Simulation summary

When a two-dimensional crystal of As4S3Se3 (space group Cm) (1 layer) is calculated with HSE06@PBE, the computed band gap is 1.45 eV. In the lab, bulk As4S3Se3 (amorphous) shows an optical gap of 2.0 eV.
When a (001) surface slab of NiSi (about 11 Å thick, with Pt for the outermost Ni) is calculated with DFT (LDA), the computed band gap is 0.00 eV.
We ran HSE06@PBE on a two-dimensional crystal of BiSbTe3 (space group R3m) (1 layer) and found that its computed band gap is 1.25 eV.
We ran HSE06@PBE on a (010) film of Ga2AlNP2 (about 7 Å thick (on the ordered crystal's own axes), with Sb for the outermost P) and found that its computed band gap is 2.17 eV.
When CsTl3Sn2Cl12 (space group P-4m2) is calculated with DFT (LDA), the computed band gap is 2.20 eV.
We ran PBE+D3(BJ) on SnO2 (space group P3_221) and found that its computed band gap is 1.79 eV. As measured, SnO2 (tetragonal) has a band gap of 3.6 eV (bulk value).
We ran HSE06@PBE on wurtzite CdTe(10-10) (11.9 Å film) and found that its computed band gap is 1.95 eV. Experiment gives CdTe (wurtzite, P63mc) a band gap of 1.53 eV (nanostructure, micro-photoluminescence).
When Y2ScInN4(110) (space group P4mm) (11.9 Å film) is calculated with DFT-PBEsol, the computed band gap is 0.94 eV.
We ran HSE06@PBE on InGaP2(11-20) (space group P3m1) (6.0 Å film) and found that its computed band gap is 1.72 eV. In experiments on bulk Ga0.5In0.5P (alloy, F-43m), the band gap is 1.85 eV (direct).
When In3Ga3AsP5 (space group Cm) is calculated with DFT (r2SCAN), the computed band gap is 0.88 eV.
We ran DFT-PBE on CoB(100) (space group Pnma) (12.7 Å film) and found that its computed band gap is 0.00 eV. In the lab, bulk CoB (Pnma) shows a band gap of 0 eV (a metal, no gap).
We ran DFT-PBEsol on Ga2AlBAs4(11-20) (space group P3m1) (9.6 Å film) and found that its computed band gap is 0.84 eV.
We ran PBE0 on Cd2TeSe (space group P-4m2) and found that its computed band gap is 1.85 eV.
We ran DFT-PBEsol on φ-AgIn2(101) (11.2 Å film) and found that its computed band gap is 0.00 eV. When bulk AgIn2 (C16, I4/mcm) is measured, the band gap is 0 eV (a metal, no gap).
We ran HSE06@PBE on the (010) surface of SnGe2C3 (space group Imm2) (5.0 Å film, hydrogen-capped) and found that its computed band gap is 3.47 eV.
When MgZnHF3(110) (space group Cmcm) (4.5 Å film) is calculated with DFT-PBE, the computed band gap is 6.31 eV.